α-N (Pa-3), at 1.5 GPa / HSE06+D3 (remark: doubtful: the pseudopotential, basis or grid may have caused an error) / calculated E_gap 9.20 eV [measured: N2 (Pa-3): optical gap 8.5 eV (film, 6 K, VUV absorption)]
MgLaIrGe2 (I-4m2) / TPSS / density of states within about 0.2 eV of the Fermi energy 0.460 states/eV per atom
orthorhombic Co2Rh3V3 (Immm) / PET-OMat-S (machine-learned potential) / bulk modulus B 214 GPa
orthorhombic ZnCu (Pmmn) / SCAN+rVV10 / calculated E_gap 0.00 eV [measured: ZnCu (Pm-3m): band gap 0 eV (metallic, no gap)]
monoclinic WCrN2 (Cm) / MACE-MPA-0 (machine-learned potential) / ΔEf -0.36 eV per atom
LaBiO4 (C2/c) / SOGGA11 / conduction-band effective mass 0.57 m_0
monoclinic C8H8Br4 (P21/c), at 0.5 GPa / rVV10 / wavenumber of the lowest-lying optical phonon at the Brillouin zone centre (negative if imaginary) 31.32 1/cm
tetragonal Pd3V2 (I4/mmm), uniaxial strain ∥ [110]: +3% / r2SCAN meta-GGA / V/N 14.2 Å^3/atom
C8H7NO2 (P21) / rVV10 / V/N 9.5 Å^3/atom [measured: volume 9.86 Å³/atom (110 K, diffraction)]
orthorhombic Pb2CdMgO4 (Pmm2) / HSE06+D3 (remark: doubtful: it relaxed to a cell whose proportions differ from the given one's by over 8%) / calculated smallest direct gap 2.375 eV / median ħω of optical transitions 6.604 eV
tetragonal Mg4RbPAs2 (P4/mmm) / r2SCAN meta-GGA / V/N 25.4 Å^3/atom
monoclinic Sr2Mg2SiSn (P21/m) / PET-OMAD-S (machine-learned potential) / bulk modulus B 38 GPa